Q: What does HSE06 give for BiIn4S3 (I4/mmm) (P = 1.5 GPa)?
A: The calculated E_gap is 0.00 eV.

Q: What does PBEsol give for ZnCdMg2S4 (P3m1)?
A: The bulk modulus B is 63 GPa.

Q: What does PBEsol+U give for MnGeF6 (P-1)?
A: The largest local spin magnetic moment μ_spin is 4.671 μ_B.

Task: estimate the MACE-MPA-0 (machine-learned potential) result for Ni9CoSn2 (P4/mmm).
Answer: volume 12.2 Å³ per atom

Task: estimate the Tersoff (force field) result for SiO2 (Cc) (-0.75% biaxial strain in the (001) plane).
Answer: volume 15.7 Å³ per atom
In experiments on unstrained SiO2 (Cc), the volume is 14.74 Å³/atom (diffraction).

Task: estimate the r2SCAN result for SnMg3F2 (Cmcm) (P = 1 GPa).
Answer: lattice constant a 7.958 Å, length of lattice vector b 10.44 Å, lattice constant c 4.751 Å, mass per unit volume 3.863 g cm⁻³, mean NN distance 2.208 Å and average distance from the Mg site to the atoms in its nearest-neighbour shell 2.061 Å

Task: estimate the revTPSS result for Hf4Si2AsS (P-6m2).
Answer: R at 589 nm 51.42 %, refractive index at 193 nm 1.641 and optical extinction coefficient at a wavelength of 193 nm 2.426

Task: estimate the optB86b-vdW result for TaNiSi2 (Cmcm) (remark: doubtful: it includes the strain energy of another functional's geometry).
Answer: formation enthalpy -0.28 eV/atom

Q: What does MACE-MPA-0 (machine-learned potential) give for TaWB (P4/mbm)?
A: The arithmetic mean of the Voigt and Reuss shear moduli is 145.9 GPa, the Young's modulus E in the Hill approximation is 380.5 GPa, the elastic stiffness constant C11 is 557.5 GPa, the elastic stiffness constant C12 is 209.0 GPa, the elastic stiffness constant C13 is 244.6 GPa and the elastic stiffness constant C33 is 421.3 GPa.

Q: What does PET-OMAD-S (machine-learned potential) give for AlZn2NaSe4 (Fmm2)?
A: The volume is 24.3 Å³ per atom.

Q: What does HSE06 give for InSn4AuSb4 (P2) (P = 4.5 GPa)?
A: The DOS near E_F (about ±0.2 eV) is 0.412 states/eV per atom.

Q: What does r2SCAN give for Zn2CdMgS4 (R3m) (+1.5% equibiaxial strain in (0001))?
A: The hole effective mass (harmonic mean over directions) is 0.573 m0, the strain energy is 3.384 meV per atom and the average in-plane stress (tensile positive) is 1.743 GPa.